Simulation summary

Bi<sub>2</sub>FeAlO<sub>6</sub> in R3, under +2.25% shear between [1-100] and [0001]
functional: GGA-PBEsol
remark: doubtful
hole mass (harmonic mean over directions): 2.887 m_e

fluorite-type Al2Cu in Fm-3m
functional: PBEsol+D3(BJ)
volume: 15.2 Å³ per atom
expt.: Al2Cu (I4/mcm): volume 14.96 Å³/atom (diffraction)

CaHgF<sub>3</sub> in R3c
functional: PET-MAD-S 1.6 (machine-learned potential)
lowest optical phonon at the zone centre (negative if imaginary): -155.9 cm⁻¹

C49 titanium disilicide, +0.75% (001) biaxial strain
functional: TPSS
remark: doubtful: the average over energy may be far from the value at the Fermi level itself, and can even change the other way
density of states within about 0.2 eV of the Fermi level: 0.266 states/eV per atom

Ni<sub>4</sub>TiPbO<sub>8</sub> in F-43m, in the unit cell of Ni<sub>4</sub>TiGeO<sub>8</sub>
functional: r²SCAN
magnetic moment: 0.57 μB per atom

SrCaSn2O6 in P4/mmm
functional: LDA+U
remark: doubtful
hole mass (harmonic mean over directions): 1.028 m_e

SnSi2O6 in C2
functional: GGA-PBE
density: 3.364 g/cm³
mean distance to the nearest neighbour: 1.676 Å
lattice constant a: 9.354 Å
lattice constant b: 4.962 Å
lattice constant c: 5.762 Å
β of the conventional cell: 90.66 °

rock-salt ZrC in Fm-3m
functional: GGA-PBE
density of states within about 0.2 eV of the Fermi level: 0.153 states/eV per atom
mean Fermi velocity: 5.577 10⁵ m/s

bcc iron
functional: CHGNet 0.3.0 (machine-learned potential)
longitudinal speed of sound in a polycrystal: 4.226 km/s
transverse speed of sound in a polycrystal: 1.785 km/s
elastic Debye temperature: 266.0 K
expt.: longitudinal speed of sound 5920 m/s, or 5.92 km/s (acoustic wave velocities), transverse speed of sound 3224 m/s (293 K, soft iron), Debye temperature 467 K (α, bcc)

BaTiO3 in C2221, +2.4% biaxial strain in the (001) plane
functional: GGA-PBEsol
longest distance from Ba to its first shell of neighbours: 3.049 Å
strain normal to the (001) plane: -0.989 %

Sn2SiGeO8 in Immm, -1.5% biaxial strain in the (001) plane
functional: PET-MAD-S 1.6 (machine-learned potential)
volume: 10.0 Å³ per atom

ordered InSe<sub>0.5</sub>S<sub>0.5</sub> in P-6m2, ε_[11-20] = -1%, uniaxial
functional: PBE+D3(BJ)
volume: 27.8 Å³ per atom

ordered ZnS<sub>0.5</sub>Se<sub>0.5</sub> in P3m1, ε_[11-20] = +3%, uniaxial
functional: GGA-PBE
lattice constant a: 3.938 Å
lattice constant c: 6.440 Å
density: 4.551 g/cm³
mean distance to the nearest neighbour: 2.389 Å
shortest distance from S to its first shell of neighbours: 2.360 Å
longest distance from S to its first shell of neighbours: 2.416 Å

YAgOTe in P3m1
functional: GGA-PBEsol
formation energy: -1.40 eV per atom

BaPbSn2O6 in P4/mmm, +3.6% shear strain between [100] and [001]
functional: GGA-PBEsol
mean distance to the nearest neighbour: 2.208 Å
shortest distance from Ba to its first shell of neighbours: 2.885 Å
longest distance from Ba to its first shell of neighbours: 2.951 Å

Ta<sub>2</sub>NbGe<sub>3</sub> in P-3m1
functional: LDA
formation energy: -0.03 eV per atom

TiCoNi2Al2 in Amm2, at 4 GPa
functional: EAM (force field)
volume: 13.2 Å³ per atom

Nb<sub>2</sub>SiC in P4/mmm
functional: GGA-PBE
lattice constant a: 3.420 Å
lattice constant c: 4.847 Å
density: 6.616 g/cm³
mean distance to the nearest neighbour: 2.418 Å
shortest distance from Nb to its first shell of neighbours: 2.418 Å
longest distance from Nb to its first shell of neighbours: 2.424 Å

ordered YTa<sub>0.5</sub>Nb<sub>0.5</sub>O<sub>4</sub> in Pnc2
functional: MACE-MPA-0 (machine-learned potential)
shear modulus (Hill average): 51.69 GPa
Young's modulus (Hill average): 139.9 GPa
Poisson's ratio (Hill average): 0.353
longitudinal speed of sound in a polycrystal: 6.117 km/s
transverse speed of sound in a polycrystal: 2.913 km/s
elastic Debye temperature: 413.1 K

Ba<sub>2</sub>H<sub>3</sub>NO<sub>6</sub> in P-62m, ε_[0001] = -1%, uniaxial
functional: GGA-PBEsol
mean transverse strain: 0.249 %

NbMoN<sub>2</sub> in P-3m1
functional: GGA-PBEsol
density of states within about 0.4 eV of the Fermi level: 0.420 states/eV per atom

zinc oxide (ZnO) in P4<sub>2</sub>/mnm, under 6 GPa
functional: GGA-PBE
calculated smallest direct gap: 0.997 eV
expt.: ZnO (P63mc) at ambient pressure: band gap 3.44 eV (0 K)

CuBiTeCl<sub>2</sub> in Cmcm
functional: rev-vdW-DF2
calculated smallest direct gap: 1.250 eV

ordered PbHf<sub>0.5</sub>Ti<sub>0.5</sub>O<sub>3</sub> in P4mm
functional: GGA-PBE
calculated band gap: 2.45 eV

SiGeO4 in P63mc
functional: PBE0@PBE
calculated smallest direct gap: 6.723 eV

Ga<sub>2</sub>AlP<sub>2</sub>As in I-4m2, in the unit cell of In<sub>2</sub>AlP<sub>2</sub>As
functional: GGA-PBEsol
mean distance to the nearest neighbour: 2.503 Å
mean distance from the Ga site to its 4 nearest neighbours: 2.525 Å

MoSe2, sheet
functional: r2SCAN+rVV10
mean in-plane Young's modulus of the sheet: 113.2 N/m

PbSnSbCl in Amm2
functional: GGA-PBE
density of states within about 0.2 eV of the Fermi level: 0.328 states/eV per atom
mean Fermi velocity: 6.981 10⁵ m/s

Hf<sub>2</sub>CO<sub>2</sub> in I-4m2, under 3 GPa
functional: GGA-PBEsol
lattice constant a: 3.467 Å
lattice constant c: 11.46 Å
density: 9.666 g/cm³
mean distance to the nearest neighbour: 2.014 Å
mean distance from the Hf site to its 4 nearest neighbours: 2.072 Å

Ga<sub>2</sub>BAs<sub>3</sub> in P3m1, -1% (0001) biaxial strain
functional: MACE-MPA-0 (machine-learned potential)
energy relative to the unstrained cell: 1.910 meV/atom
mean in-plane stress, positive in tension: -1.498 GPa

rutile hafnium oxide
functional: RPBE
volume: 13.2 Å³ per atom
expt.: HfO2 (P21/c): volume 11.53 Å³/atom (diffraction)

SiCO4 in Cmmm, at 5 GPa
functional: LDA
remark: doubtful
lattice constant c: 2.442 Å
mean distance to the nearest neighbour: 1.630 Å
shortest distance from O to its first shell of neighbours: 1.591 Å
longest distance from O to its first shell of neighbours: 1.754 Å